Computed values

[MACE-MPA-0 (machine-learned potential)] BAl3P3Sb (P3m1): bulk modulus = 79 GPa
[HSE06] KRbNaBiF6 (F-43m): formation energy = -2.68 eV/atom
[PBEsol] cinnabar CdTe (P3121): volume = 30.4 Å³/atom; vs expt.: CdTe (F-43m): volume 34.01 Å³/atom (diffraction)
[r2SCAN] MgCdTe2 (P-4m2), -1.5% biaxial strain in the (001) plane: lowest optical phonon at the zone centre (negative if imaginary) = 44.91 cm⁻¹, mean lattice thermal conductivity at 300 K = 6.143 W/(m K), lattice thermal conductivity across the c axis at 300 K = 6.261 W/(m K), lattice thermal conductivity along the c axis at 300 K = 5.907 W/(m K), mean lattice thermal conductivity at 300 K with a single isotope of each element = 6.298 W/(m K)
[HSE06] Ca2BN2H (R-3m): formation energy = -1.03 eV/atom
[PET-OMat-S (machine-learned potential)] Rb2VI3F (Immm), in the K2VI3F lattice (remark: without LO-TO splitting): highest zone-center phonon frequency = 350 cm-1
[rVV10] SnWSSe3 (P3m1), on the lattice of TiWSSe3: lowest optical phonon at the zone centre (negative if imaginary) = 25.45 cm⁻¹
[SevenNet-l3i5 (machine-learned potential)] SrCo2Sn2 (I4/mmm): volume = 21.9 Å³/atom
[MS2] Co2TiSi2 (I4/mmm): calculated band gap = 0.00 eV
[EAM (force field)] Ta2CoAl3 (R-3m), +1% strain along the [11-20] axis, no transverse cell relaxation (remark: doubtful: it relaxed to a cell whose proportions differ from the given one's by over 8%): energy relative to the unstrained cell = 0.800 meV/atom, uniaxial stress, positive in tension = 1.596 GPa
[PBEsol] LiAlSi (F-43m): density = 2.006 g/cm³, mean distance to the nearest neighbour = 2.555 Å, lattice constant a = 5.900 Å, mean distance from the Si site to its 8 nearest neighbours = 2.555 Å; vs expt.: a = 5.931 Å (diffraction)
[r2SCAN] Ag2ScGaSSe3 (P1) (remark: without LO-TO splitting): highest zone-center phonon frequency = 350 cm-1
[rMS-RPBEl] Ta2NbRu (Fm-3m): formation energy = -0.28 eV/atom
[optPBE-vdW] Ge3C (P-4m2): bulk modulus = 86 GPa
[r2SCAN] MgPt2Al (P4/mmm) (remark: without LO-TO splitting): highest zone-center phonon frequency = 340 cm-1
[r²SCAN+D4] wurtzite ZnO (P63mc), -0.75% biaxial strain in the (10-10) plane: energy relative to the unstrained cell = 0.762 meV/atom, mean in-plane stress, positive in tension = -1.383 GPa